LiAgAlGaS4 (space group I-4, #82) | GGA-PBEsol | transverse sound velocity vt of the polycrystalline aggregate: 2.522 km/s | θD^el: 310.1 K
CsRb5Au2C8N8 (space group P1, #1) | GGA-PBEsol (remark: doubtful: the cell isn't fully relaxed) | calculated band gap Eg: 4.37 eV
Ca4Au4Bi3As (space group Imm2, #44) | PET-OMat-S (machine-learned potential) | lowest zone-center optical phonon frequency (negative if imaginary): -38.93 cm-1
CdZn3Se3Te (space group R3m, #160) | DFT-LDA (remark: without LO-TO splitting) | highest-frequency Γ mode without LO–TO splitting: 214 cm-1
LaLuCo2Si2 (space group Imma, #74) | rev-vdW-DF2 (remark: doubtful: it includes the strain energy of another functional's geometry) | E_f: -0.69 eV/atom
hexagonal perovskite Ba5Ta4O15, ε_[1-100] = +0.8%, uniaxial | PET-OMat-S (machine-learned potential) | cell volume per atom: 14.9 Å3/atom [experimental value: unstrained Ba5Ta4O15 (P-3m1): volume = 14.29 Å³/atom (298 K, diffraction)]
K2AlInTe4 (space group I-42m, #121) | r2SCAN meta-GGA (remark: without LO-TO splitting) | highest-frequency Γ mode without LO–TO splitting: 303 cm-1
chalcopyrite ZnSnAs2 (space group I-42d), at 2 GPa | B3PW91 | cell volume per atom: 24.9 Å3/atom [experimental value: ZnSnAs2 (I-42d) at ambient pressure: volume = 25.04 Å³/atom (diffraction)]
Mg3Sc6Hf2Ti (space group Cmmm, #65) | GGA-PBEsol (remark: doubtful: it relaxed to a cell whose proportions differ from the given one's by over 8%) | E_f: -0.02 eV/atom
Cu2CdHfSe2Te2 (space group Fmm2), -0.5% biaxial strain in the (001) plane | r2SCAN meta-GGA (remark: without LO-TO splitting) | highest-frequency Γ mode without LO–TO splitting: 228 cm-1
Rb2LiInBr2Cl4 (space group P-1, #2) | GGA-PBEsol | Hill-averaged shear modulus GH: 6.12 GPa | Young's modulus (Voigt–Reuss–Hill average): 15.68 GPa | Poisson's ratio (Voigt–Reuss–Hill average): 0.281 | longitudinal sound speed in the polycrystalline material: 2.404 km/s | transverse sound velocity vt of the polycrystalline aggregate: 1.327 km/s
RbK2NaCl4 (space group P2/m, #10) | QSGW | calculated band gap Eg: 8.84 eV